According to PW91, a free-standing 2D crystal of GaS (+1.6% uniaxial strain in its plane, at right angles to a shortest lattice vector, other dimensions held) has a theoretical band gap of 2.2 eV.

At the hybrid DFT (HSE06) level, cubic ordered MgSe₀.₇₅S₀.₂₅ (space group #221) shows a theoretical band gap of 2.8 eV.

At the HSE06@PBE level, rhombohedral ordered NaTa₀.₅Nb₀.₅O₃ (space group #146) shows a theoretical band gap of 4.6 eV.

At the DFT-PBE level, PtNi4Ti5 (space group P4/mmm) (on the lattice of PtNi4Al5) shows a theoretical band gap of 0.0 eV.

According to DFT-PBEsol, tetragonal PbHfO₃ (space group #99) (+1.6% uniaxial strain along [001]) has a theoretical band gap of 2.2 eV. Experimentally, unstrained PbHfO3 (perovskite, Pbam) has a band gap of 3.4 eV (optical measurement).

At the DFT-PBEsol level, trigonal Mg₂GeO₄ (space group #164) (+1% biaxial strain in the (0001) plane, other dimensions held) shows a theoretical band gap of 3.2 eV. In the lab, Mg2GeO4 (spinel, Fd-3m) shows an optical gap of 5.1 eV (film, spectroscopic ellipsometry).

At the DFT (r2SCAN) level, B2 MgSc (+2% uniaxial strain along [110]) shows a theoretical band gap of 0.0 eV.

At the DFT-PBE level, orthorhombic Cd₇S₃Se₂Te₂ (space group #44) shows a theoretical band gap of 0.3 eV.

At the PBE0@PBE level, a free-standing 2D crystal of BiSbSe₃ shows a theoretical band gap of 1.6 eV.

At the PBE+D3(BJ) level, trigonal Zn₃S₂Se (space group #156) (-4.5% biaxial strain in the (0001) plane, other dimensions held) shows a theoretical band gap of 1.9 eV.

According to HSE06@PBE, monoclinic ordered In₀.₅Al₀.₁₂₅Ga₀.₃₇₅P₀.₇₅As₀.₂₅ (space group #6) (-2.4% biaxial strain in the (001) plane) has a theoretical band gap of 0.9 eV.

At the DFT (LDA) level, monoclinic Ge₃C (space group #12) shows a theoretical band gap of 0.0 eV.